LuMoO4(OH) (space group P-1, #2) / r²SCAN / volume: 11.8 Å³/atom
GdGaAl (space group P-6m2, #187), compare: mixture / LDA against the same mixture / energy in LDA above the mixture of its competing phases: 14 meV per atom
KFe2F6 (space group P4/mmm, #123) / r²SCAN / volume: 14.1 Å³/atom
KAgO2 (space group Pmmm, #47) / r2SCAN+rVV10 / density: 4.88 g/cm³ / energy above competing phases: -54 meV/atom / cohesive energy: 3.27 eV/atom
Na6BiH2Cl (space group Pmn21, #31) / r2SCAN+rVV10 / net moment: 0.00 μB/atom
KBi2Cl7 (space group Cmmm, #65) / HSE06 / theoretical least direct gap: 2.99 eV / theoretical band gap with spin-orbit coupling: 2.09 eV
BiB2AsO6 (space group Pc, #7) / r²SCAN / density: 4.93 g/cm³ / energy above competing phases: 70 meV/atom / cohesive energy: 5.36 eV/atom
LiY2CuTe4 (space group P3m1, #156) / HSE06 / theoretical band gap: 1.53 eV
TlTaF6 (space group R-3, #148) / r2SCAN+rVV10 / density: 6.71 g/cm³ / energy above competing phases: -50 meV/atom / cohesive energy: 5.22 eV/atom
defect chalcopyrite HgGa2Te4 (space group I-4) / HSE06+D3 / net moment: 0.00 μB/atom
BaFe2O4 (barium monoferrite) (space group Pmna, #53) / r2SCAN+U / largest atomic moment: 3.66 μB / magnetisation: 0.00 T / lead of parallel spins over the best other order: -286 meV per magnetic atom; vs measured: BaFe2O4 (gamma, stuffed tridymite, orthorhombic Cmc2_1, Cmc21): ordered moment = 3.74 μB (for Fe, 300 K, neutron powder diffraction)
Sr6Au2N3Cl (space group P-3m1, #164) / r²SCAN / net moment: 0.00 μB/atom
Sr3SiH2 (space group Pnma, #62) / r²SCAN / net moment: 0.00 μB/atom
NaC2O2 (space group Immm, #71) / HSE06 / volume: 13.0 Å³/atom
KNbO2 (space group P63/mmc, #194) / HSEsol / energy of formation: -2.27 eV/atom
LiBa2AgBi2 (space group P-6m2, #187) / HSE06 / net moment: 0.00 μB/atom
YAgSn (space group P63mc, #186) / r²SCAN / energy of formation: -0.67 eV/atom
GaSbO4 (gallium antimonate) (space group Cmmm, #65) / r²SCAN / density: 6.57 g/cm³ / energy above competing phases: -99 meV/atom / cohesive energy: 4.59 eV/atom; vs measured: GaSbO4 (rutile, P42/mnm): density = 6.54 g/cm³
orthorhombic dicalcium germanide / r²SCAN / volume: 27.8 Å³/atom; vs measured: Ca2Ge (P63mc): volume = 31.39 Å³/atom (diffraction)
AgCdF5 (space group P-1, #2) / HSE06 / theoretical least direct gap: 2.78 eV
CoOsBe (space group Imma, #74) / r²SCAN / volume: 10.3 Å³/atom
Al5C3N (space group R-3m) / r²SCAN / density: 3.02 g/cm³ / energy above competing phases: 72 meV/atom / cohesive energy: 5.53 eV/atom / states at Fermi level: 0.042 per eV per atom; vs measured: Al5C3N (P63mc): density = 3.039 g/cm³ (X-ray density, X-ray diffraction)
NpIrPtGaSi (space group Cmme, #67) / r²SCAN / theoretical band gap: 0.00 eV
rhombohedral barium titanate (space group R3m, #160) / r²SCAN / theoretical least direct gap: 3.25 eV; vs measured: BaTiO3 (tetragonal, P4mm): smallest direct gap = 3.13 eV (single crystal, 298 K, from k^2 extrapolation, optical absorption edge)